Calculated properties

compound & symmetry & case & method & remark & result & lab value \\
\hline
PbSi$_{5}$Ge$_{6}$ & P3m1, #156 & - & PET-OMat-S (machine-learned potential) & - & atomic volume 24 Å³ per atom & - \\
SnCd3Se2Te2 & P4mm & +1% biaxial strain in the (001) plane & DFT (LDA) & - & atomic volume 26 Å³ per atom & - \\
BeZnSeTe & Pmm2 & +1.2% biaxial strain in the (100) plane & PET-MAD-S 1.6+D3(BJ) (machine-learned potential) & - & E(ε) − E(0) 1.209 meV per atom; mean biaxial stress (tension positive) 0.699 GPa & - \\
MgZnSeTe & R3m & - & DFT (LDA) & doubtful: it includes the strain energy of another functional's geometry & E$_{form}$ -0.8 eV atom⁻¹ & - \\
Zn4SSe2Te & Pmm2 & - & PET-OMAD-S+D3(BJ) (machine-learned potential) & - & atomic volume 22 Å³ per atom & - \\
Sr$_{2}$SeCl$_{2}$ & Ibam, #72 & - & PET-MAD-S 1.6+D3(BJ) (machine-learned potential) & - & E$_{form}$ -2.5 eV atom⁻¹ & - \\
Al$_{2}$Ga$_{4}$P$_{5}$As & Cm, #8 & +2% biaxial strain in the (001) plane & DFT-r2SCAN & - & harmonic mean of the directional hole effective masses 0.314 m0 & - \\
TiZr$_{3}$C$_{4}$ & Pm$\bar{3}$m, #221 & on the lattice of HfZr3C4 & DFT (LDA) & doubtful & density of states N(E) averaged over approximately E$_{F}$ ± 0.2 eV 0.149 states/eV per atom & - \\
CuMo & R$\bar{3}$m, #166 & - & DFT-PBE & - & density of states N(E) averaged over approximately E$_{F}$ ± 0.2 eV 0.744 states/eV per atom; mean magnitude of the group velocity on the Fermi surface 5.784 10⁵ m/s & - \\
FeCrO$_{3}$ & R32, #155 & +1.5% biaxial strain in the (11-20) plane & rigid-ion Morse (force field) & - & atomic volume 10 Å³ per atom & - \\
YFe3 & R-3m & -2% biaxial strain in the (0001) plane & DFT-PBEsol & - & atomic volume 14 Å³ per atom & - \\
SnTeO5 & Amm2 & - & DFT-PBEsol & - & calculated density 5.473 g cm⁻³; average nearest-neighbour interatomic distance 1.910 Å; length of lattice vector a 3.828 Å; cell parameter along the b axis 3.926 Å; lattice parameter c 13.18 Å; Te-site bond length averaged over the 6 nearest neighbours 1.939 Å & - \\
CsCl-type RhIn & Pm$\bar{3}$m, #221 & - & DFT-PBE & - & atomic volume 17 Å³ per atom & volume = 16.32 Å³/atom (diffraction) \\
ScLaO$_{3}$ & P3m1, #156 & at 4 GPa & DFT-r2SCAN & - & m$_{e}$* 1.05 m0 & - \\
Tc$_{2}$ThSi$_{2}$ & I4/mmm, #139 & +0.8% biaxial strain in the (001) plane & DFT-r2SCAN & - & length of lattice vector a 4.320 Å; lattice parameter c 9.584 Å; calculated density 8.987 g cm⁻³; average nearest-neighbour interatomic distance 2.583 Å; strain perpendicular to the (001) plane -1.074 % & - \\
SrY2SnO6 & R32 & on the lattice of SrBi2SnO6 & DFT-PBE & - & average nearest-neighbour interatomic distance 2.147 Å; Y-site bond length averaged over the 3 nearest neighbours 2.204 Å & - \\
Rh$_{4}$CuCoO$_{8}$ & F$\bar{4}$3m, #216 & -2.25% uniaxial strain along [001] & revPBE & - & magnetic moment per atom 0.3 μB/atom & - \\
MoWSe$_{4}$ & P$\bar{6}$m2, #187 & - & DFT-PBE & doubtful: it includes the strain energy of another functional's geometry & E$_{form}$ -0.6 eV atom⁻¹ & - \\
WVN$_{2}$ & P$\bar{3}$m1, #164 & - & DFT (LDA) & - & bulk modulus K 401 GPa & - \\
Ti$_{2}$CN & R$\bar{3}$m, #166 & +1% biaxial strain in the (0001) plane & DFT (LDA) & - & density of states N(E) averaged over approximately E$_{F}$ ± 0.2 eV 0.328 states/eV per atom; mean magnitude of the group velocity on the Fermi surface 5.984 10⁵ m/s & - \\
SnC4Si & P3m1 & - & DFT-PBE & - & calculated density 5.072 g cm⁻³; average nearest-neighbour interatomic distance 1.757 Å; length of lattice vector a 2.813 Å; lattice parameter c 18.62 Å; C-site bond length averaged over the 4 nearest neighbours 1.801 Å & - \\
Nb$_{3}$YC$_{3}$ & P$\bar{6}$m2, #187 & -1.5% biaxial strain in the (0001) plane & PET-OMAD-S (machine-learned potential) & doubtful: it relaxed to a cell whose proportions differ from the given one's by over 8% & atomic volume 16 Å³ per atom & - \\
Ti$_{2}$Se & P$\bar{3}$m1, #164 & - & DFT-PBE & - & mean magnitude of the group velocity on the Fermi surface 1.854 10⁵ m/s & - \\
CrOBr & - & 2D sheet & DFT-r2SCAN & - & ionisation energy 6.0 eV & - \\
W$_{6}$TaTi & Pmmm, #47 & -0.8% biaxial strain in the (001) plane & WC & - & density of states N(E) averaged over approximately E$_{F}$ ± 0.2 eV 0.496 states/eV per atom & - \\
Fe4Co3Pt & Cmmm & - & DFT-PBE & - & atomic volume 12 Å³ per atom & - \\
TiNbRu2 & Fm-3m & - & DFT-PBEsol & without LO-TO splitting & highest Γ-point phonon frequency 216 cm^-1 & - \\
CuBiOTe & P4/nmm & - & DFT-r2SCAN & - & length of lattice vector a 4.030 Å; lattice parameter c 9.641 Å; calculated density 8.826 g cm⁻³; average nearest-neighbour interatomic distance 2.501 Å; smallest first-neighbour distance of tellurium 2.648 Å; longest Te bond length in the first coordination shell 2.648 Å & a = 4.042, c = 9.532 Å (powder XRD) \\
BaCaO6Zr2 & P4/mmm & keeping the BaSrZr2O6 lattice & LAK & - & calculated direct gap E$_{g}$,dir 4.279 eV & - \\
SnSi$_{3}$ & P3m1, #156 & -1.6% uniaxial strain along [11-20] & DFT-PBEsol & doubtful: it includes the strain energy of another functional's geometry & E(ε) − E(0) 3.590 meV per atom & - \\
Ni$_{3}$CoSi$_{8}$ & Pm$\bar{3}$m, #221 & -1% biaxial strain in the (111) plane & DFT-PBE & - & E(ε) − E(0) 2.834 meV per atom; mean biaxial stress (tension positive) -3.383 GPa & - \\
CuZnO2 & P-4m2 & - & DFT-PBEsol & - & magnetic moment per atom 0.2 μB/atom & - \\